First-principles data

CaPaF6 (space group Fm-3m)
functional: r²SCAN
remark: the magnetic order is undecided
net spin moment: 0.12 μB per atom

HfVSi(112) (space group P4/nmm)
functional: r²SCAN
surface energy: 2.56 J m⁻²

AgMg2InS4 (space group Cm)
functional: r²SCAN
computed minimum direct energy gap: 1.07 eV

CoSn2(312) (space group I4/mcm)
functional: r²SCAN
electron work function: 4.38 eV

Ta7Fe6 (space group R-3m)
functional: r²SCAN
median-to-maximum ratio of the plasma frequencies along the three principal axes: 1
flat-surface solar absorptance: 38 %
light transmittance τv of a layer of thickness 10 nm under daylight illumination: 16 %
plasmonic quality factor −ε1/ε2 at 633 nm: 0.04
optical reflectance for 633 nm light: 61 %
polarization contrast in reflectance at 633 nm: 3 points

MgZn2S3 (space group Cmc21)
functional: HSEsol
ε∞: 4.67
lowest zone-center optical phonon frequency: 74 cm^-1
frequency of the highest optical mode at the Γ point (LO–TO splitting included): 400 cm^-1

CdSbSe2Cl (space group Pnma)
functional: r²SCAN+rVV10
enthalpy of formation: -0.72 eV/atom

ordered Cd0.25Zn0.75O (space group P3m1)
functional: HSE06
hole Fermi surface complexity factor (HSE06): 1.9
smallest principal hole effective mass (HSE06): 1.84 m0
HSE06 hole effective mass along the heaviest direction: 19.91 m0
HSE06 minimum direct VB1–VB2 splitting near the VBM: 0.00 eV
assured hole Fermi surface complexity factor (HSE06): 1.9
assured hole DOS mass mdh calculated with the HSE06 hybrid functional: 4.07 m0

RhGa2 (space group Fm-3m)
functional: r²SCAN
volume: 16.6 Å^3/atom

TaV2O6 (space group P1)
functional: r²SCAN+U
D_calc: 6.12 g/cc
ΔE vs. competing phases: 87 meV/atom

CuGa2AsSe2 (space group I-4m2), temperature: 300, mass of: Se, mass: 127.6
functional: Boltzmann equation in r²SCAN, with Se's mass set to 127.6
off-diagonal share of the phonon thermal conductivity at 300 K from r2SCAN Boltzmann transport with one atomic species assigned a different mass: 0.62 %
four-phonon contribution to the total scattering rate of heat-carrying phonons at 300 K with one element's mass modified (BTE, r2SCAN): 15.8 %
κ-weighted median phonon MFP at 300 K with mass substitution on one element (Boltzmann transport, r2SCAN meta-GGA): 94.9 nm
r2SCAN phonon thermal conductivity in the a direction at 300 K from Boltzmann transport theory with one element's mass artificially altered: 11.26 W/m·K
phonon thermal conductivity along the b axis at T = 300 K from r²SCAN Boltzmann transport calculations with the mass of one atomic species modified: 11.26 W/m·K
κL along c at 300 K (r2SCAN BTE, mass of one atomic species changed): 6.49 W/m·K

AcTaO4(010) (space group Cmc21)
functional: r²SCAN
surface energy: 0.72 J m⁻²

ordered Mg0.8Zn0.2Se (space group I-4)
functional: r²SCAN+rVV10
volume: 25.3 Å^3/atom

La3Cu2 (space group R-3)
functional: r²SCAN
D_calc: 6.60 g/cc
ΔE vs. competing phases: 51 meV/atom
atomisation energy per atom: 4.00 eV/atom
total DOS at the Fermi energy: 1.03 per eV per atom

Mn3Co4Al (space group I4/mmm), (104) surface
functional: r²SCAN
surface energy: 2.57 J m⁻²

Fe2Be(112) (space group I4/mcm)
functional: r²SCAN
electron work function: 4.34 eV

perovskite KTaO3
functional: r²SCAN
volume: 12.7 Å^3/atom
experiment: volume 12.69 Å³/atom (298 K, diffraction)

orthorhombic CaNbO3
functional: PBEsol
D_calc: 4.98 g/cc
ΔE vs. competing phases: 54 meV/atom
total DOS at the Fermi energy: 0.33 per eV per atom

geikielite (MgTiO3) (space group R-3)
functional: r²SCAN
ε∞: 4.38
lowest zone-center optical phonon frequency: 227 cm^-1
frequency of the highest optical mode at the Γ point (LO–TO splitting included): 815 cm^-1
mean polar phonon frequency: 328 cm^-1

MgSe3O8 (space group C2/c)
functional: HSE06
net spin moment: 0.00 μB per atom

orthorhombic CaBi2Ta2O9
functional: AMSET without the carriers' screening of phonons (r²SCAN's bands fitted to HSE06's, with spin-orbit coupling)
relative contribution of polar optical phonons to hole scattering in the pure crystal at 600 K: 91 %
AMSET peak σS² along the most favorable axis divided by σS² along the least favorable axis at equal p-type doping and 600 K: 8.6
AMSET best-axis power factor S²σ at optimal hole doping at 600 K: 3.1 μW/(cm K²)
AMSET electrical conductivity at 600 K for a hole concentration of 10¹⁹ cm⁻³: 1 S/cm
μp from AMSET at 600 K and 10¹⁹ holes/cm³: 0.0 cm² V⁻¹ s⁻¹

Ga5P3Te3(100) (space group Pmm2)
functional: r²SCAN
surface energy: 0.53 J m⁻²

SrPtGe (space group P213)
functional: r²SCAN
D_calc: 8.11 g/cc
ΔE vs. competing phases: -93 meV/atom
atomisation energy per atom: 4.77 eV/atom
total DOS at the Fermi energy: 0.18 per eV per atom

Sc3O4Br (space group Cmcm)
functional: r²SCAN
static relative permittivity: 17.0

Ag10Si4O13 (space group P-1)
functional: r²SCAN
volume: 13.6 Å^3/atom
experiment: volume 13.58 Å³/atom (diffraction)

NaCu3As2 (space group C2/m)
functional: r²SCAN
electrical resistivity of a square nanowire 8 nm wide at 300 K (r2SCAN, with any SOC correction): 20.7 μΩ·cm
electron Drude lifetime τD at T = 300 K from r2SCAN, with spin–orbit correction if any: 14.0 fs
electron-phonon resistivity at 77 K in the Ziman approximation: 4.70 μΩ·cm
ħω_p (r2SCAN, incl. any SOC correction): 3.71 eV
temperature coefficient of the phonon-limited resistivity at 300 K (r2SCAN, with any spin-orbit correction): 0.352 % per K
resistivity anisotropy ρ_max/ρ_min (r2SCAN, with any spin-orbit correction): 8.10

SrSnS3 (space group Pnma)
functional: HSE06, with r²SCAN's spin-orbit correction
computed energy gap of the photodiode's absorbing layer: 1.63 eV

wurtz-stannite Ag2CdSiS4
functional: r²SCAN
enthalpy of formation: -0.58 eV/atom

YAlO3 (space group Pnma)
functional: r²SCAN+rVV10
max. AOFM for longitudinal acoustic waves: 0.12 10⁻¹⁵ s³/kg
highest value of the Brillouin figure n⁷p²/(ρv): 14.7 10⁻⁹ m² s/kg
mean refractive index change per unit pressure: 0.20 10⁻³ per GPa
maximum stress-optic constant C: 1.81 per TPa

NaAuP (space group Cmce)
functional: Meep, on r²SCAN+rVV10 with the gap of HSE06
ER of the wire-grid polarizer (WGP) at 193 nm: 15.1 dB
WGP transmission T (λ = 193 nm): 26 %

Sc2SbO (space group Pmmn)
functional: r²SCAN
volume: 18.0 Å^3/atom

Ba2NiReO6 (space group Fm-3m)
functional: r²SCAN
volume: 13.0 Å^3/atom